Simulation summary

Li4Ag2F11 [P1]; r2SCAN; magnetization M 0.00 μ_B/atom
rhombohedral NiMn2VO6 [R3]; r2SCAN+rVV10 (remark: the magnetic order is undecided); magnetization M 0.50 μ_B/atom
Mg2PdF6 [P-31m]; r2SCAN+rVV10; magnetization M 0.00 μ_B/atom
CuMn2TiO6 [P-1]; r2SCAN (remark: the magnetic order is undecided); magnetization M 0.00 μ_B/atom
LiFe2F6 [P3]; r2SCAN+U; magnetization M 0.63 μ_B/atom
hexagonal EuCuBi [P6_3/mmc]; r2SCAN; magnetization M 2.34 μ_B/atom [measured: saturation moment per atom 2.383 μB (hexagonal ZrBeSi-type, single crystal, in a saturating field, in the basal plane, 2 K, isothermal magnetisation up to 16 T)]
CsBa2Nb3O10 [P4/mmm]; r2SCAN; magnetization M 0.00 μ_B/atom
triclinic CsBaFe2O3N [P-1]; r2SCAN; magnetization M 0.00 μ_B/atom
monoclinic Th2Se3S [P2_1/m]; r2SCAN+rVV10; magnetization M 0.00 μ_B/atom
trigonal RbGeBO4 [P31c]; PBE; magnetization M 0.00 μ_B/atom
elpasolite Rb2NaGdF6; PBE; magnetization M 0.70 μ_B/atom
monoclinic Tb6OsIr [P2_1/m]; PBEsol (remark: 4f moments left out); magnetization M 0.00 μ_B/atom
Sr2CuFe2N3 [C2/c]; PBE; magnetization M 0.00 μ_B/atom
NaFeS2 [R3]; r2SCAN; magnetization M 0.00 μ_B/atom
trigonal Mn2ThO6 [P-31m]; r2SCAN+U; magnetization M 0.00 μ_B/atom
orthorhombic CaPdPb [Pnma]; r2SCAN; magnetization M 0.00 μ_B/atom